{"formula": "SrAu2Sn2", "sg": "P2_1/m", "xc": "r2SCAN", "volume [Å³/atom]": 25.2}
{"formula": "In4AuCu", "sg": "I422", "xc": "SOGGA11", "volume [Å³/atom]": 21.8}
{"formula": "Ru2Cu2Zn3Cd", "sg": "Fmmm", "case": "+2% biaxial strain in the (001) plane", "xc": "PBEsol", "volume [Å³/atom]": 13.8}
{"formula": "Cs3RbN6I2", "sg": "P4", "xc": "rMS-RPBEl", "volume [Å³/atom]": 34.9}
{"formula": "orthorhombic Cd2SnO4", "case": "(100) in-plane biaxial strain of +2.4%", "xc": "MACE-MPA-0 (machine-learned potential)", "volume [Å³/atom]": 13.6, "observed": "unstrained Cd2SnO4 (Pbam): volume 12.51 Å³/atom (diffraction)"}
{"formula": "Nb3Pd", "sg": "P4/mmm", "xc": "PBEsol", "volume [Å³/atom]": 16.8}
{"formula": "La2Rh3Ge", "sg": "R-3m", "xc": "PBEsol", "volume [Å³/atom]": 18.4}
{"formula": "AuSbSe2", "sg": "R-3m", "xc": "PET-OMat-S (machine-learned potential)", "volume [Å³/atom]": 32.2}
{"formula": "Cd4S2SeTe", "sg": "R3m", "xc": "PET-OMAD-S (machine-learned potential)", "volume [Å³/atom]": 27.8}
{"formula": "BaSrMo2O8", "sg": "Pm", "case": "(100) in-plane biaxial strain of +1.6%", "xc": "r2SCAN", "volume [Å³/atom]": 16.6}
{"formula": "Mo3WN4", "sg": "P-6m2", "xc": "r2SCAN", "volume [Å³/atom]": 10.1}
{"formula": "Hf3ZrSn2", "sg": "P-4m2", "case": "(001) in-plane biaxial strain of -1.5%", "xc": "vdW-DF-cx", "volume [Å³/atom]": 21.6}
{"formula": "CaAsPN4", "sg": "Cc", "xc": "r2SCAN", "volume [Å³/atom]": 12.6}
{"formula": "TaWV2S8", "sg": "Pmm2", "case": "(010) in-plane biaxial strain of +1.6%", "xc": "r²SCAN+D3(BJ)", "volume [Å³/atom]": 18.6}
{"formula": "MgHfZn2", "sg": "Fm-3m", "xc": "HSE12", "volume [Å³/atom]": 17.5}
{"formula": "Na2CaZnF6", "sg": "Fm-3m", "xc": "HSE06", "volume [Å³/atom]": 14.8}